compound, space group, system, functional, calculated Eg (direct) [eV], experiment
lithium indium telluride (LiInTe2), I4/mcm, -, PBEsol, 0.544, "LiInTe2 (tetragonal, I-42d): band gap = 1.5 eV (direct)"
ScTeCl, -, "freestanding sheet, +3% in-plane biaxial strain", HSEsol, 2.506, -
zirconium tin sulfide (ZrSn3S8), R-3m, (0001)-plane biaxial strain: +0.75%, HSE06@PBE, 1.627, -
rock-salt BaTe, -, uniaxial strain ε = +3.6% along [001], GW (G₀W₀@PBE), 2.892, -
Sn3SSe5, R3, -1.5% biaxial strain in the (0001) plane, PBE+D3(BJ), 0.801, "unstrained Sn3SSe5 (alloy, P-3m1): optical gap = 1.41 eV (300 K, piezoreflectance)"
rock-salt CaO, Fm-3m, -, LDA, 3.812, "smallest direct gap = 6.88 eV (NaCl structure, 2 K, at X)"
lithium aluminum oxide (LiAlO2), I4/mmm, P = 8 GPa, r2SCAN+rVV10, 3.533, -
titanium vanadium oxide (TiVO3), R-3, (11-20)-plane biaxial strain: +1%, PBE, 0.472, -
HfSiO4, I41md, -, r2SCAN0, 6.253, -
magnesium cadmium zinc oxide (MgCd2ZnO4), Pm, (100)-plane biaxial strain: +0.8%, PBE+D4, 0.560, -
ordered Sc0.5In0.5N, R-3m, P = 8 GPa, GW (G₀W₀@PBE), 3.423, -
ordered W0.25Mo0.75O3, Pm, -, HSE06@PBE, 3.938, -